Simulation summary

| formula | symmetry | case | theory | result | experimental value |
|---|---|---|---|---|---|
| TaPtS4 | - | sheet, +4.5% biaxial strain in its plane | r²SCAN | work function Φ 5.48 eV | - |
| silver monoiodide | Fm-3m, No. 225 | - | PBEsol | computed direct gap Eg,dir 2.469 eV | AgI (P63mc): band gap 2.8 eV |
| Ti2NBr | P-6m2, No. 187 | +1% equibiaxial strain in (0001) | r²SCAN | computed VBM–CBM gap 0.00 eV | - |
| Ga4TeSe2S | P3m1 | - | PBE+D3(BJ) | bulk modulus 30 GPa | - |
| GeSe | - | sheet, +1.5% biaxial strain in its plane | PET-OMat-S (machine-learned potential) | frequency of the lowest Γ-point optical mode (negative values denote imaginary frequencies) 69.02 cm-1 | - |
| hexagonal chromium disilicide | - | - | GW (G0W0 from PBE) | computed VBM–CBM gap 0.50 eV | band gap 0.35 eV (C40, thermal gap, resistivity and Hall effect) |
| BaAl2HfO6 | P4/mmm, No. 123 | - | LAK | computed VBM–CBM gap 2.57 eV | - |
| CePtIn | P-62m | +0.5% biaxial strain in the (0001) plane | LDA | density of states N(E) averaged over approximately EF ± 0.2 eV 1.560 states/eV per atom; energy relative to the unstrained structure 0.439 meV atom⁻¹; half-trace of the in-plane stress tensor (compression negative) 0.497 GPa | - |